Simulation summary

SnNi₃ (space group Pmmn, #59) / r²SCAN / bulk modulus: 188 GPa
PtNi (space group R3̄m, #166) / r²SCAN / largest atomic moment: 1.02 μB / magnetisation: 0.50 T / size of the spin polarisation at Fermi level: 41 % / lead of parallel spins over the best other order: 115 meV per magnetic atom; vs measured: Ni0.5Pt0.5 (alloy, Fm-3m): ordered moment = 0.28 μB (for Ni, magnetic diffuse neutron scattering), saturation moment per atom = 0.22 μB (average moment per atom)
Rb2PtSe2 (space group Immm) / DD-r2SCANH with spin-orbit coupling / calculated band gap: 2.5 eV
VCrNiO₇ (space group P1, #1) / r2SCAN+U / volume: 13 Å³/atom
NbRbF₆ (space group Fm3̄m, #225) / HSE06 / net magnetic moment: 0.0 μB/atom
ordered K₀.₂₅Li₀.₇₅Br (space group Pmn2₁, #31) / r²SCAN / volume: 29 Å³/atom
MnBeRb₂F₆ (space group Fm3̄m, #225) / r²SCAN / net magnetic moment: 0.0 μB/atom
GaLa₃(110) (space group Pm3̄m, #221) / r²SCAN / work function: 2.5 eV